Simulation summary

DFT-r2SCAN predicts that ZnIn2SnP4 (zinc indium tin phosphide) (space group I-42m) has a compression modulus of 71 GPa.
DFT-r2SCAN predicts that antifluorite Mg2Sn (space group Fm-3m) has an elastic constant C11 of 88.5 GPa, an elastic constant C12 of 24.9 GPa and an elastic constant C44 of 40.0 GPa. As measured, it has a C11 of 82.4 GPa (300 K), a C12 of 20.8 GPa (sound velocities) and a C44 of 36.6 GPa.
DFT-r2SCAN predicts that Zr2CuZn (space group P4/mmm) has a heat of formation of -0.20 eV/atom.
DFT-r2SCAN predicts that Sr2Zn3Al5 (space group Ibam) has a N(E_F) of 0.34 per eV per atom.
DFT-r2SCAN predicts that Ta4Co2C (tantalum cobalt carbide) (space group Fd-3m) has a volume dependence of the magnetic moment, ∂ln m/∂ln V of 1.85 and a bulk modulus (K) of 246 GPa.
DFT-HSE06 predicts that Ta2Rh2InSb (tantalum rhodium indium antimonide) (space group I-42d) has a calculated band-gap energy of 1.33 eV.
DFT-r2SCAN predicts that Na7O2I3 (space group I4/mmm) has a hole eff. mass (ab plane) of 4.7 m₀ and an effective hole mass along the crystallographic c axis of 34 m₀.
DFT-r2SCAN gives La2ZnGa7 (space group P-4m2) an unscreened plasma frequency of 4.27 eV, an rms electron group velocity at E_F of 7.17 ×10⁵ m/s, an interconnect figure of merit ρλ of 20.9 ×10⁻¹⁶ Ω m², a plasma frequency along the direction where it is lowest of 2.89 eV, a maximum plasma energy ħω_p of 4.82 eV and a ρ_0λ along the best axis of 17.2 ×10⁻¹⁶ Ω m².
DFT-r2SCAN gives Li2U3O7(PO4)2 (space group I4_1/amd) a heat of formation of -2.94 eV/atom.
DFT-r2SCAN gives Ti2Mo2Ni (space group I4/mmm) an ε″ (interband, 3 eV) of 22 and an ε″ (interband, 5 eV) of 14.
DFT-r2SCAN gives Cs3YAc2O6 (cesium yttrium actinium oxide) (space group C2/m) a Bader partial charge averaged over Cs sites of 0.79 e, a Bader partial charge averaged over Y sites of 2.18 e, a Bader partial charge averaged over Ac sites of 2.18 e and a Bader partial charge averaged over O sites of -1.48 e.
r2SCAN+U predicts that Ra4Cu2Sc2O9 (radium copper scandium oxide) (space group Fmmm) has an average atomic basin volume of radium from Bader analysis of 27.0 Å³, an average atomic basin volume of copper from Bader analysis of 16.1 Å³, an average atomic basin volume of scandium from Bader analysis of 8.4 Å³ and an average atomic basin volume of oxygen from Bader analysis of 14.1 Å³.
r2SCAN+U predicts that ZnCrSF5 (space group P1) has an E_hull of 175 meV/atom and a ρ_calc of 3.15 g/cm³.
r2SCAN+rVV10 predicts that La2Pt2Te (lanthanum platinum telluride) (space group I4/mmm) has a wavelength of the dip in R(λ) of 480 nm and a reflectance at the local minimum of the reflection spectrum of 37 %.
r2SCAN+rVV10 predicts that Cs2RbInO3 (space group C2/m) has an In 5p PDOS per atom integrated over occupied states of 0.9, a band center ε_5p − E_VBM of occupied In states of -1.91 eV, an O 2p PDOS per atom integrated over occupied states of 5.2 and a band center ε_2p − E_VBM of occupied O states of -0.87 eV.
DFT-r2SCAN gives Hf3NiIr2Zn2Al (space group Amm2) an average atomic basin volume of hafnium from Bader analysis of 13.3 Å³, an average atomic basin volume of nickel from Bader analysis of 18.6 Å³, an average atomic basin volume of iridium from Bader analysis of 24.9 Å³, an average atomic basin volume of zinc from Bader analysis of 14.6 Å³ and an average atomic basin volume of aluminum from Bader analysis of 8.4 Å³.